First-principles data

Crystal	Symmetry	Case	Theory	Remark	Result	measured
HfPtSi2	Pmn2_1	-	DFT-PBEsol	-	cell parameter a 4.076 Å; cell parameter along the b axis 5.696 Å; cell length c 5.241 Å; density 11.73 g/cc; mean NN distance 2.573 Å	-
NiPS3	C2/m	-	PBE+D3(BJ)	not the ground state	cell parameter a 5.763 Å; cell parameter along the b axis 9.972 Å; cell length c 6.454 Å; density 3.489 g/cc; mean NN distance 2.120 Å; conventional unit-cell parameter β 107.4 degrees	a = 5.812 Å (on the paper's own axes)
Dy2Ni6Ge3	P-62m	-	DFT-PBE	-	cell parameter a 6.933 Å; cell length c 4.040 Å	-
CaZn2	Imma	-	DFT-PBEsol	-	cell parameter a 4.512 Å; cell parameter along the b axis 7.241 Å; cell length c 7.401 Å; density 4.692 g/cc; mean NN distance 2.754 Å	a = 4.591, b = 7.337, c = 7.667 Å (on the paper's own axes)
KLaPt2Sb2	Pmm2	-1% biaxial strain in the (001) plane	DFT-PBE	-	cell parameter a 4.450 Å; cell parameter along the b axis 4.545 Å; cell length c 7.946 Å; density 8.387 g/cc; mean NN distance 2.883 Å; shortest center-to-vertex distance in the K coordination polyhedron 3.450 Å	-
Nb4ZrCN4	R3m	pressure: 7.5 GPa	DFT-r2SCAN	-	cell parameter a 3.130 Å; cell length c 38.37 Å; density 8.125 g/cc; mean NN distance 2.196 Å	-
Ga7AlP3As5	Cm	(001)-plane biaxial strain: +0.8%	DFT-PBEsol	-	cell parameter a 13.19 Å; cell parameter along the b axis 3.978 Å; cell length c 13.60 Å; density 4.651 g/cc; mean NN distance 2.400 Å; shortest center-to-vertex distance in the As coordination polyhedron 2.427 Å	-
W3Mo5N8	P3m1	+1% biaxial strain in the (0001) plane	DFT-PBE	-	cell parameter a 5.803 Å; cell length c 5.659 Å; density 11.50 g/cc; mean NN distance 2.165 Å; shortest center-to-vertex distance in the N coordination polyhedron 2.150 Å; longest N–neighbour distance in the first coordination sphere 2.259 Å	-
MnGa4	Im-3m	uniaxial strain ε = -1.5% along [111]	DFT-PBE	-	cell parameter a 5.600 Å; density 6.314 g/cc; mean NN distance 2.419 Å; shortest center-to-vertex distance in the Mn coordination polyhedron 2.395 Å; longest Mn–neighbour distance in the first coordination sphere 2.435 Å; strain averaged over the two transverse directions 0.325 %	unstrained MnGa4 (cubic PtHg4 type, Im-3m): a = 5.596 Å (300 K, powder X-ray diffraction)
MoGeSi	I4mm	(001)-plane biaxial strain: -2%	DFT-PBEsol	-	cell parameter a 3.181 Å; cell length c 8.090 Å; density 7.979 g/cc; mean NN distance 2.601 Å; shortest center-to-vertex distance in the Si coordination polyhedron 2.585 Å; longest Si–neighbour distance in the first coordination sphere 2.770 Å	-
PtNi5Ge2Si4	Pm	-	DFT-PBEsol	-	cell parameter a 5.701 Å; cell parameter along the b axis 3.313 Å; cell length c 7.878 Å; density 8.348 g/cc; mean NN distance 2.347 Å; conventional unit-cell parameter β 94.03 degrees	-
In2CO	R-3m	-	DFT-PBE	-	cell parameter a 3.428 Å; cell length c 16.53 Å; density 7.631 g/cc; mean NN distance 2.381 Å; shortest center-to-vertex distance in the O coordination polyhedron 2.476 Å; longest O–neighbour distance in the first coordination sphere 2.476 Å	-
Ba2LaNbO6	C2/m	(100)-plane biaxial strain: +1%	DFT-PBE	-	cell parameter a 10.61 Å; cell parameter along the b axis 6.199 Å; cell length c 6.267 Å; density 5.975 g/cc; mean NN distance 2.205 Å; shortest center-to-vertex distance in the Ba coordination polyhedron 2.749 Å	-
ordered NiGe0.5Si0.5	Pmn2_1	(010)-plane biaxial strain: -2%	DFT-PBE	-	cell parameter a 3.335 Å; cell parameter along the b axis 5.448 Å; cell length c 5.617 Å; density 7.097 g/cc; mean NN distance 2.321 Å; shortest center-to-vertex distance in the Ge coordination polyhedron 2.369 Å	-
Pb5Ge11	P3m1	(0001)-plane biaxial strain: +1%	DFT-r2SCAN	-	cell parameter a 4.326 Å; cell length c 28.35 Å; density 6.633 g/cc; mean NN distance 2.596 Å; shortest center-to-vertex distance in the Pb coordination polyhedron 2.689 Å; longest Pb–neighbour distance in the first coordination sphere 2.754 Å	-
ordered In0.75Ga0.25Se	I-42m	-	DFT (LDA)	-	cell parameter a 7.804 Å; cell length c 6.442 Å; density 6.179 g/cc; mean NN distance 2.644 Å; shortest center-to-vertex distance in the In coordination polyhedron 2.588 Å; longest In–neighbour distance in the first coordination sphere 3.368 Å	-
wurtzite BP	P6_3mc	uniaxial strain ε = +1.5% along [11-20]	DFT-PBE	-	cell parameter a 3.205 Å; cell length c 5.300 Å; density 2.918 g/cc; mean NN distance 1.964 Å; shortest center-to-vertex distance in the B coordination polyhedron 1.964 Å; longest B–neighbour distance in the first coordination sphere 1.986 Å	unstrained BP (zincblende, F-43m): density 2.94 g/cm³
ordered Cd0.5Zn0.5O	R3m	-	DFT-PBE	-	cell parameter a 3.428 Å; cell length c 17.23 Å; density 5.963 g/cc; mean NN distance 2.049 Å	-
Hf2ZrTiO8	P-42m	-1% uniaxial strain along [110]	DFT-PBEsol	-	cell parameter a 5.019 Å; cell length c 5.043 Å; density 8.160 g/cc; mean NN distance 1.986 Å; shortest center-to-vertex distance in the Hf coordination polyhedron 2.065 Å; longest Hf–neighbour distance in the first coordination sphere 2.319 Å	-
ordered Ni3Ge0.5Si0.5	P4/mmm	(001)-plane biaxial strain: -2%	DFT-PBE	-	cell parameter a 3.471 Å; cell length c 7.230 Å; density 8.635 g/cc; mean NN distance 2.454 Å; shortest center-to-vertex distance in the Ni coordination polyhedron 2.454 Å; longest Ni–neighbour distance in the first coordination sphere 2.541 Å	-
HfPtSi	Pnma	-	DFT-PBEsol	-	cell parameter a 6.531 Å; cell parameter along the b axis 3.866 Å; cell length c 7.500 Å; density 14.09 g/cc; mean NN distance 2.549 Å; shortest center-to-vertex distance in the Pt coordination polyhedron 2.463 Å	a = 6.544, b = 3.88, c = 7.5 Å (X-ray diffraction, on the paper's own axes)
ordered Hf0.8Zr0.2S2	-	2D slab, uniaxial ΔL/L_0 = +2% along the in-plane direction orthogonal to a shortest lattice vector	DFT (LDA)	-	cell parameter a 3.562 Å; cell parameter along the b axis 31.54 Å; mean NN distance 2.516 Å; vertical distance between the top and bottom atoms 2.861 Å; shortest center-to-vertex distance in the Zr coordination polyhedron 2.526 Å; longest Zr–neighbour distance in the first coordination sphere 2.549 Å	-
LiTmLa2Ni3	Cmcm	-	DFT-PBE	-	cell parameter a 3.852 Å; cell parameter along the b axis 10.24 Å; cell length c 14.71 Å	-
La2YAl3O9	Cmmm	pressure: 6 GPa	DFT-PBEsol	-	cell parameter a 5.246 Å; cell parameter along the b axis 15.72 Å; cell length c 3.706 Å; density 6.429 g/cc; mean NN distance 1.999 Å; shortest center-to-vertex distance in the Y coordination polyhedron 2.562 Å	-